DFT results

MS0 predicts that Co2AlSn2 in P-3m1 has a volume of 15.6 Å³/atom.
LDA gives MoRuSi in P-6m2 a volume of 13.5 Å³/atom.
PBEsol gives Mn₃CP in Cmcm a volume of 10.2 Å³/atom.
PET-OMat-S (machine-learned potential) gives W2Ta3Ni in P4/mmm a volume of 16.3 Å³/atom.
BEEF-vdW predicts that TiCu₂SeTe₂ in Cmc2₁ (-1.5% uniaxial deformation along [010]) (remark: doubtful: the cells may be in different spin or electronic states, so their differences needn't come from the stated change) has a volume of 22.2 Å³/atom.
PBEsol gives Ir₆VTi in P6̄m2 (under 20 GPa) a volume of 13.1 Å³/atom.
r2SCAN gives Bi₃NaCs in Fmmm a volume of 42.9 Å³/atom.
r2SCAN predicts that InGa2NAs2 in P3m1 has a volume of 20.6 Å³/atom.
PBEsol gives MoTi₄Si₃ in Cmmm (under 2 GPa) a volume of 14.3 Å³/atom.
PET-OMAD-S+D3(BJ) (machine-learned potential) predicts that delafossite YCuO2 in R-3m (+3% biaxial strain in the (0001) plane) has a volume of 15.4 Å³/atom.
HSE06+D3 predicts that Al₂Cd₂Se₃Te₂ in P3̄m1 has a volume of 27.3 Å³/atom.
PBEsol gives CuAg₃Co₃ in Cm a volume of 13.4 Å³/atom.
r2SCAN gives CsPo in Pbam (+1% (001) biaxial strain) a volume of 49.2 Å³/atom.
MS-PBEl predicts that AuSi₄ in Ccce has a volume of 15.9 Å³/atom.
N12 gives B20 cobalt monosilicide in P2₁3 (+1.5% (110) biaxial strain) a volume of 11.0 Å³/atom.
MS-B86bl gives Al₄AuNi in P3m1 a volume of 15.1 Å³/atom.
PBEsol gives Pd₄RuFe₃Sc₈ in I4/mmm (under 9 GPa) a volume of 15.1 Å³/atom.
r2SCAN gives Nb5Te4 in I4/m (+2% uniaxial strain along [001]) a volume of 22.3 Å³/atom. In the lab, unstrained Nb5Te4 (I4/m) shows a volume of 21.63 Å³/atom (diffraction).
PBEsol gives K4NiO4 in C2/m a volume of 17.4 Å³/atom.
r2SCAN gives Y₂Si₂S₇ in C2/m a volume of 24.4 Å³/atom.
PBEsol predicts that FeRu₂Ti₃ in P4/mmm (under 12 GPa) has a volume of 12.9 Å³/atom.
PET-OMat-S+D3(BJ) (machine-learned potential) gives beta-moly disilicide in P6₂22 (+0.8% (101̄0) biaxial strain) a volume of 13.2 Å³/atom. Experiment gives unstrained MoSi2 (I4/mmm) a volume of 13.42 Å³/atom (diffraction).
AM05 gives Co₄WTa in P3̄m1 a volume of 11.8 Å³/atom.
mBEEF predicts that FeAcKH₆ in P3m1 (remark: doubtful: it relaxed to a cell whose proportions differ from the given one's by over 8%) has a volume of 13.0 Å³/atom.